Simulation summary

DFT-r2SCAN predicts that ordered Al0.5Ga0.5Sb0.5As0.5 (Cm) has a volume of 26 Å³ per atom.
MACE-MPA-0 (machine-learned potential) predicts that GdC2 (I4/mmm) (remark: not the ground state; without LO-TO splitting) has a highest zone-center phonon frequency of 1645 cm⁻¹.
PET-OMat-S (machine-learned potential) gives YCoPb5 (P4/mmm) (remark: without LO-TO splitting) a highest zone-center phonon frequency of 120 cm⁻¹.
DFT-PBE predicts that ordered YRe2Si0.5Ge0.5C (Amm2) has a density of states within about 0.2 eV of the Fermi level of 0.498 states/eV per atom.
DFT-PBE gives La2CoIn5Ga5 (I-4m2) (-0.5% biaxial strain parallel to (100)) a density of states within about 0.4 eV of the Fermi level of 0.389 states/eV per atom, an energy relative to the unstrained cell of 0.252 meV/atom and a mean in-plane stress, positive in tension of -0.363 GPa.
DFT-PBEsol gives Au2Cu2BiSb (I4mm) a density of states within about 0.2 eV of the Fermi level of 0.411 states/eV per atom, a Drude plasma energy (mean over directions) of 6.919 eV, a Drude plasma energy (in the basal plane) of 7.232 eV, a Drude plasma energy (along c) of 6.246 eV, a resistivity times mean free path, ρλ (mean over directions) of 9.894 10⁻¹⁶ Ω m² and a resistivity times mean free path, ρλ (in the basal plane) of 9.519 10⁻¹⁶ Ω m².
PBE+D3(BJ) predicts that delta-GaSe (P63mc) (+3% biaxial strain parallel to (0001)) has a theoretical smallest direct gap of 0.150 eV. Experiment gives GaSe (P63mc) a band gap of 2.3 eV (film, 3 layers, 77 K, scanning tunnelling spectroscopy).
DFT (LDA) predicts that a free-standing 2D crystal of WSe2 has a theoretical band gap of 1.7 eV.
DFT-r2SCAN gives Sc2PCl (Fmmm) a volume of 20 Å³ per atom.
r2SCAN+rVV10 gives Mn5FeSn2 (Amm2) (using the Mn5FeGe2 cell parameters) a net magnetic moment of 2.3 μB per atom.
PBE+U predicts that NbFeSb half-Heusler has a Poisson's ratio (Hill average) of 0.296, a longitudinal speed of sound in a polycrystal of 5.633 km/s, a transverse speed of sound in a polycrystal of 3.030 km/s and an elastic Debye temperature of 388.4 K. In experiments on it, the Debye temperature is 375 K (polycrystal, calorimetric, C/T vs T² fit below 11 K).
HSE03 predicts that In2PSb (P3m1) (P3m1 order with 38% unlike pairs) (remark: doubtful: it includes the strain energy of another functional's geometry) has an energy relative to the P3m1 order with 25% unlike pairs of 0.700 meV/atom.
PBE+D3 gives CsBi2 (Fd-3m) a theoretical band gap of 0.0 eV. In experiments on it, the band gap is 0 eV (a metal, no gap).
DFT-PBEsol gives La2ScAlO6 (I4/m) (+3% biaxial strain parallel to (001)) (remark: doubtful) a hole mass (harmonic mean over directions) of 2.893 m_e.
DFT-PBE gives NbWO5 (Pmc21) a formation energy of -2.3 eV per atom.
rigid-ion Morse (force field) predicts that ordered Mg0.75Zn0.25O (P4/mmm) (-4.5% uniaxial deformation along [001], cell otherwise fixed) has an energy relative to the unstrained cell of 22.28 meV/atom and a uniaxial stress, positive in tension of -18.75 GPa.
SevenNet-l3i5 (machine-learned potential) gives Cs2PtCl6 (Fm-3m) (-1.5% uniaxial strain along [001]) a volume of 32 Å³ per atom. As measured, unstrained Cs2PtCl6 (Fm-3m) has a volume of 29.41 Å³/atom (diffraction).
GW (G₀W₀@PBE) predicts that AlH3 (R-3c) (-0.75% biaxial strain in the (10-10) plane) has a theoretical band gap of 4.6 eV. When unstrained AlH3 (R-3c) is measured, the optical gap is 3.72 eV (powder, UV-vis diffuse reflectance absorption edge).
DFT-r2SCAN predicts that ordered Ba0.5Sr0.5TaO3 (Amm2) has a density of states within about 0.2 eV of the Fermi level of 0.235 states/eV per atom.
DFT-PBE gives AlGa5N6 (Cm) a mean distance from the Al site to its 4 nearest neighbours of 1.916 Å.
DFT-r2SCAN predicts that CuIn3 (Pm-3m) (remark: doubtful: it includes the strain energy of another functional's geometry) has an energy relative to the C2/m structure of 106.0 meV/atom.
DFT-PBEsol predicts that La5AlO9 (P3m1) has a density of 6.441 g/cm³, a mean distance to the nearest neighbour of 2.297 Å, a lattice constant a of 3.830 Å, a lattice constant c of 17.56 Å and a mean distance from the Al site to its 4 nearest neighbours of 2.115 Å.
DFT-PBE predicts that rhombohedral Sb has a volume of 32 Å³ per atom. When Sb (R-3m) is measured, the volume is 30.20 Å³/atom (diffraction).
DFT-r2SCAN predicts that cubic Li3Bi (-2.25% uniaxial deformation along [111], cell otherwise fixed) has a hole mass (harmonic mean over directions) of 0.219 m_e, an energy relative to the unstrained cell of 2.841 meV/atom and a uniaxial stress, positive in tension of -2.146 GPa.
DFT (LDA) gives MoAsBr (R3m) (1 GPa) (remark: without LO-TO splitting) a highest zone-center phonon frequency of 313 cm⁻¹.
DFT-r2SCAN gives TaWGe2Si2 (Amm2) a density of states within about 0.2 eV of the Fermi level of 0.232 states/eV per atom.
PET-OMAD-S (machine-learned potential) predicts that wurtzite InSb (+2% biaxial strain parallel to (0001)) (remark: without LO-TO splitting) has a highest zone-center phonon frequency of 166 cm⁻¹. Experimentally, unstrained InSb (F-43m) has a highest zone-centre phonon of 184.8 cm⁻¹.
DFT (LDA) gives InAl2Sb3 (P3m1) (-0.5% uniaxial strain parallel to [0001]) a theoretical band gap of 0.5 eV.
DFT-PBEsol predicts that SbVSe2Te2 (P2/m) has a lattice constant a of 6.020 Å, a lattice constant b of 3.644 Å, a lattice constant c of 7.012 Å, a density of 6.325 g/cm³, a mean distance to the nearest neighbour of 2.594 Å and a β of the conventional cell of 90.83 °.
PW91 gives Sr2CP2Cl2 (C2/m) (remark: doubtful) a mean electron effective mass of 3.64 electron masses.
rev-vdW-DF2 gives AlB5As6 (Pm) ((100) plane strained biaxially by +3%, remaining dimensions unchanged) a theoretical band gap of 0.7 eV.
optB88-vdW gives tetragonal AgI (P4/nmm) (+3% biaxial strain in the (001) plane) an energy relative to the unstrained cell of 2.821 meV/atom and a mean in-plane stress, positive in tension of 0.447 GPa.